Computed values

compound; symmetry; case; observed; functional; result
hafnium platinum silicide HfPt3Si4; Pm; -; -; GGA-PBE; average volume per atom 16.4 Å3/atom
gallium phosphide GaP; -; -; volume 20.24 Å³/atom (diffraction); GGA-PBE; average volume per atom 20.8 Å3/atom
PtNiTe2; R3m; +2.25% biaxial strain in the (0001) plane, other dimensions held; -; PBE+D3(BJ); "density of states within about 0.2 eV of the Fermi energy 0.536 states/eV per atom; average band velocity magnitude at EF 6.637 10⁵ m/s; strain energy per atom 13.41 meV atom⁻¹; average in-plane normal stress (+ tensile, − compressive) 4.521 GPa"
InGa2Al2Sb5; Imm2; +1% biaxial strain in the (100) plane; -; GGA-PBEsol; average volume per atom 30.5 Å3/atom